ωB97M-V//ωB97X-D3(BJ) predicts that the gas-phase bond fission of IrOBr₃ yielding IrBr₃ + O (remark: not checked against measurements) has a dissociation energy at 0 K of 3.80 eV.
DD-PBE0 predicts that the +2 charge state of the peroxide created when holes self-trap in amorphous 5:1:3 In-Ga-Zn oxide (within a few Å of an O site at EV, original bond distances 1.90/1.94/1.95 Å (Zn–O) and 2.64 Å (In–O)) (remark: a learned potential made the glass; not checked against measurements, and a related check on crystals missed; a single hole may be bound too weakly; one site in one model) has an effective correlation energy U of -0.44 eV.
PBE0-D3(BJ)//ωB97X-D3(BJ) gives gaseous GeH2(PMe3) (name: dihydrido(trimethylphosphine)germanium) (remark: not checked against measurements; the ion is at best metastable; a dipole-bound anion wouldn't show in this basis) an adiabatic electron affinity (optimised anion fragmented but still loosely held together) of -0.21 eV.
r²SCAN predicts that N at the bcc W Σ5 (210)[001] symmetric tilt GB (one solute per 0.90 nm² of boundary area) (remark: not checked against measurements) has a free-surface segregation energy of an interstitial solute in bulk tungsten (W), solute at its post-cleavage position without relocation (negative if favourable) of -3.83 eV.
optB88-vdW//rev-vdW-DF2 gives rutile RuO₂ (remark: not checked against measurements; open d shells are described poorly without a U) a harmonic formation enthalpy at 298 K relative to solid Ru and gaseous O₂ at 1 bar of -1.250 eV/atom.
r2SCAN+rVV10 gives atomic O adsorbed on α-cristobalite SiO2(101) with 4.9 single silanols per nm² (coverage 0.61 per nm², reacted: O2H (with OH from the surface, on Si)) (remark: this method missed its lab check; other products may be lower) a reactive adsorption energy E_ads vs. gas-phase adsorbate (more negative = stronger binding) of -1.86 eV.
r2SCAN+rVV10 gives (1-ethyl-1,4-cyclohexadiene)(ethylbenzene)ruthenium adsorbed on a full inhibitor layer of butanal (bound by butanal → C4H7O* + ½ H2; 3.8 per nm²), less one molecule per cell, on clean Ru(0001) (simulation cell cross-section 1.57 nm²) a d_min(H_molecule–H_inhibitor) of 2.11 Å, a h(Ru) of the precursor above the uppermost heavy atom of the unperturbed layer of 1.8 Å and a Bader charge of the adsorbate of 0.02 e.
r²SCAN predicts that C54 TiSi2(001) under a thin melt-quenched TiN layer (layer of 45 atoms per nm², mean of 2 samples, 157 Å² surface cell, with a the shortest axis and c the longest) (remark: a learned potential made the layer; the bare face reconstructs in this cell) has a d_Si-Ti (mean, added atom–substrate bonds) of 2.62 Å, a d_Ti-N (mean, added atom–substrate bonds) of 2.09 Å and a d_avg of Ti–Ti bonds between added and substrate atoms of 3.01 Å.
r2SCAN + Boltzmann transport with a constant mean free path predicts that tetragonal PdO (structure optimized with r2SCAN) (remark: this method missed its lab check; it has a gap, or nearly one, in some functional, so may be no metal; the mean Hall coefficient's sign depends on the scattering that is assumed; the bands' parts of the mean Hall coefficient nearly cancel, so unequal scattering could change even its sign) has an ordinary RH at 295 K (H ∥ a, low-field limit, negative if electron-like) of -6.29 ×10⁻¹⁰ m³/C, a low-field ordinary Hall coeff. (295 K, B ∥ c, n-type negative) of 16.9 ×10⁻¹⁰ m³/C and a directional mean of the ordinary Hall coefficient for ωcτ ≪ 1 at 295 K (RH < 0 for electrons) of 1.46 ×10⁻¹⁰ m³/C.
In experiments on Co2Al5 (P63/mmc), the volume is 13.67 Å³/atom (diffraction). rev-vdW-DF2 gives Co2Al5 (P63/mmc) a mean atomic volume of 13.7 Å³/atom.
RPBE//rev-vdW-DF2 gives the reaction MoCp(CO)2(NO)* → Mo(cyclo[CCHCHCHCH])(CO)2(NO)* + H* on Mo(110) precovered with 1.1 (Cp) per nm² (cell cross-section 1.75 nm^2) (remark: it may split as it lands; the barrier may be too high, as the path starts above the reactants' lowest state) an ETS − EIS, with the adsorbed reactant as initial state of 2.42 eV.
r2SCAN-D4/SMD//B3LYP-D4 gives the aqueous Si(OH)₃-F + H2O reaction (Si–F cleavage assisted by HF) (explicit solvation by 3 further H2O, 1 mol dm⁻³ etchant, by an associative mechanism) (remark: this method missed its lab check) a Gibbs energy of activation at 25 °C taken as the largest increase from the reactants or any preceding minimum of 66.7 kJ mol⁻¹ and a log10 of the per-bond transition state theory rate in s⁻¹ at 25 °C in 1 M etchant of 1.1.
rev-vdW-DF2 predicts that Si-terminated C54-TiSi₂(111) with one Ti atom 1.8 Å below the surface replaced by Ta (crystal axes a, b, c in order of increasing length) (remark: this method missed its lab check on pure metals; the clean surface is partly reconstructed) has a reaction energy ΔE for host + Ta(s) → Ta-substituted host + Ti(s) of 0.46 eV and a segregation energy relative to the equivalent site 4.7 Å below the surface (negative if this site is favored) of 0.15 eV.
r²SCAN gives an O atom (neighbours Zn at 2.04 Å (which has 4 O), Zn at 2.05 Å (4 O), Zn at 2.13 Å (4 O), In at 2.16 Å (5 O); 3.33 Å from the defect) at an O vacancy holding one H (charge +1; as H on metal; the missing O was bonded to 2 Ga and 1 Zn; nearest metals Ga at 1.9 Å, Zn at 2.7 Å, Ga at 3.1 Å, Zn at 3.2 Å and Ga at 3.3 Å) in a-InGaZnO₄ at a low density of 5.24 g/cm³ (remark: not checked against measurements; a learned potential made the glass; without the cell's charged background, about 0.2 eV higher per unit of positive charge; with the core hole its sign may differ) an O 1s binding energy shift without final-state effects, relative to the O average in the defect-free film of 0.68 eV and an initial-state O 1s core-level shift (CLS) from the same atom's binding energy in the pristine structure of 0.16 eV.
RPBE-D3//r2SCAN+rVV10 gives SiCl4 adsorbed on Si(111), with one OH on each top Si atom (coverage 0.87 per nm², intact) (remark: not checked against measurements; an idealized termination) a binding energy to the surface (negative if bound) of -0.33 eV.
r2SCAN-D4/SMD//B3LYP-D4 predicts that the aqueous reaction H2O + H6N2O2Si2 (SMILES O[Si]1(O)N[SiH2]N1) → Si(OH)3(NHSiH2NH2) (undissociated molecules at 1 mol/L in pure water, no explicit solvent) (remark: checked against only a few measurements) has a G(products) − G(reactants) at 25 °C of -98.2 kJ mol⁻¹.